{"formula": "2H-SnS2", "sg": "P-3m1", "case": "temperature: 600, doping: 20", "xc": "scattering in proportion to the density of states in r2SCAN with spin-orbit coupling", "n-type Seebeck coefficient S (n = 10²⁰ cm⁻³, T = 600 K, scattering rate ∝ DOS) [μV K⁻¹]": -248, "p-type Seebeck coefficient S (10²⁰ cm⁻³, 600 K, DOS-proportional scattering) [μV K⁻¹]": 376}
{"formula": "calcium nickel fluoride CaNiF6", "sg": "R-3", "case": "temperature: 300", "xc": "Boltzmann equation in PET-MAD (on a structure that the potential relaxed and DFT didn't)", "thermal-conductivity-weighted median phonon mean free path at 300 K from the BTE with a machine-learning interatomic potential [nm]": 17.6}
{"formula": "BaSeO3", "sg": "Pnma", "case": "nonmagnetic calculation", "xc": "r²SCAN", "mean atomic volume [Å^3/atom]": 17.7}
{"formula": "lithium indium oxide Li5InO4", "sg": "I-42m", "xc": "r2SCAN+rVV10", "total magnetic moment per atom [μB per atom]": 0.00}
{"formula": "Cu3Au-type TiPt3", "xc": "PBEsol, quasi-harmonic to first order", "direction-averaged linear CTE at 300 K from PBEsol [10⁻⁶/K]": 8.7, "average αL (PBEsol, 300–1000 K) [10⁻⁶/K]": 9.0, "average Grüneisen parameter at 300 K (PBEsol)": 2.53, "PBEsol temperature derivative of pressure at constant volume at 300 K [MPa/K]": 6.84}
{"formula": "NaBrO2", "sg": "P21/c", "xc": "r²SCAN", "mean atomic volume [Å^3/atom]": 16.9}
{"formula": "LuAgTe2", "sg": "I41/amd", "xc": "r2SCAN+rVV10", "calculated Eg [eV]": 0.34}
{"formula": "lanthanum indium telluride LaInTe2", "sg": "R-3m", "xc": "r2SCAN+rVV10", "lowest optical phonon frequency [cm^-1]": 51, "highest Γ-point phonon frequency including LO–TO splitting [cm^-1]": 157}
{"formula": "CaSbTe2", "sg": "P4/mmm", "xc": "r2SCAN+rVV10", "planar-surface αs [%]": 26, "−ε1/ε2 at 800 nm": 7.28}
{"formula": "intermetallic In2Bi", "sg": "P63/mmc", "xc": "r2SCAN+rVV10", "total magnetic moment per atom [μB per atom]": 0.00}
{"formula": "Si2O3", "sg": "R-3c", "xc": "DD-RSH-CAM", "calculated lowest direct band-to-band transition energy minus band gap in DD-RSH-CAM [eV]": 0.09}
{"formula": "NaOH·2H2O", "sg": "Amm2", "xc": "r2SCAN+rVV10", "remark": "without LO-TO splitting", "top zone-centre optical mode [cm^-1]": 3764}
{"formula": "titanium nitride TiN", "sg": "P63/mmc", "measured": "TiN (Fm-3m): volume = 9.51 Å³/atom (diffraction)", "xc": "PBEsol", "mean atomic volume [Å^3/atom]": 9.4}
{"formula": "Cs2PbCl2F2", "sg": "I4/mmm", "xc": "r²SCAN", "high-frequency relative permittivity": 2.86}
{"formula": "Ag2HgGeF8", "sg": "P2/m", "xc": "r2SCAN with spin-orbit coupling", "r²SCAN spin-splitting energy ΔE at the VBM [meV]": 0.000, "r2SCAN-calculated Rashba SOC parameter α of the VB edge [eV Å]": 0.00, "CB-edge spin splitting Δc from r2SCAN [meV]": 0.000, "Rashba coupling strength αR at the bottom of the conduction band in r2SCAN [eV Å]": 0.00, "valley splitting Δv of the valence band edge at the r²SCAN level [meV]": 0.000}
{"formula": "Li2SiCl6", "sg": "P-31m", "xc": "r2SCAN+rVV10", "total magnetic moment per atom [μB per atom]": 0.00}
{"formula": "WOCl3", "sg": "Imm2", "xc": "r2SCAN+rVV10", "mean atomic volume [Å^3/atom]": 22.4}
{"formula": "intermetallic VRuOsGa", "sg": "F-43m", "xc": "PBEsol", "phonon-limited electrical resistivity at 300 K in the lowest-resistivity direction [uOhm cm]": 22.25, "ratio of the largest to the smallest principal resistivity": 1.00, "phonon contribution to the electrical resistivity at 77 K (Ziman formula) [uOhm cm]": 2.97, "temperature coefficient of the phonon-limited resistivity at 300 K [% per K]": 0.37, "Drude scattering time τ at 300 K [fs]": 24.3, "PBEsol plasma energy [eV]": 3.01}
{"formula": "KNO", "sg": "C2/m", "xc": "HSE06+D3", "total magnetic moment per atom [μB per atom]": 0.00}
{"formula": "Cs2ZrSeCl4", "sg": "P4mm", "xc": "PBE0", "mean atomic volume [Å^3/atom]": 37.5}
{"formula": "NaCu3Te2", "sg": "R-3m", "xc": "r²SCAN", "remark": "without LO-TO splitting", "top zone-centre optical mode [cm^-1]": 176}
{"formula": "Au4P2S6", "sg": "C2/m", "xc": "r2SCAN+D4", "E_f [eV/atom]": -0.09}
{"formula": "Zr2WC2P", "sg": "P3m1", "xc": "r²SCAN", "E_f [eV/atom]": -0.69}
{"formula": "RbSbTe2", "sg": "R-3m", "case": "temperature: 300", "xc": "self-consistent phonons (a learned potential corrected by PBEsol, on DFT's structure as the potential relaxed it when warm)", "lowest static phonon frequency in the superlattice at 300 K (SCPH, PBEsol-corrected potential) [cm^-1]": 24, "lowest static phonon frequency among modes that double the unit cell at 300 K from SCPH using a potential corrected to PBEsol [cm^-1]": 24, "static frequency of the lowest zone-center optical phonon at 300 K (SCPH, PBEsol-corrected potential) [cm^-1]": 54, "lowest static ω_opt(Γ) if that mode is polar (SCPH, 300 K, PBEsol-corrected potential) [cm^-1]": 54, "lattice anharmonicity σ from SCPH at 300 K, structure optimised using a machine-learned force field with a PBEsol correction": 0.31, "average atomic volume at 300 K calculated within SCPH on a PBEsol-corrected potential [Å^3/atom]": 36.97}
{"formula": "lithium nickel germanide Li2NiGe3", "sg": "P63/mmc", "xc": "r²SCAN", "mean atomic volume [Å^3/atom]": 15.3}
{"formula": "Hg2Sb3I", "sg": "C2/c", "xc": "r²SCAN", "high-frequency relative permittivity": 14.25}
{"formula": "yttrium platinum germanide YPt4Ge12", "sg": "Im-3", "xc": "r²SCAN", "mass per unit volume [g/cm3]": 8.99, "energy of cohesion [eV/atom]": 4.66, "Fermi-level density of states [per eV per atom]": 0.522}
{"formula": "potassium barium germanide KBaGe6", "sg": "P-6m2", "xc": "r2SCAN+rVV10", "total magnetic moment per atom [μB per atom]": 0.00}
{"formula": "intermetallic SrTl2", "sg": "P63/mmc", "xc": "isotropic Eliashberg theory in PBEsol", "Tc (isotropic Migdal–Eliashberg) [K]": 0.0}
{"formula": "Li2CdSiO4", "sg": "Pmn21", "xc": "r²SCAN", "total magnetic moment per atom [μB per atom]": 0.00}
{"formula": "NaInSe2", "sg": "R-3m", "case": "temperature: 600, carriers: electrons, doping: 19", "xc": "r2SCAN's bands with HSE06's correction to the gap (with spin-orbit coupling)", "bandgap calculated with spin–orbit coupling (SOC) [eV]": 1.80}
{"formula": "rhodium telluride Rh3Te4", "sg": "C2/m", "xc": "r2SCAN, from the optical spectrum", "ħω_p (Drude) [eV]": 3.60}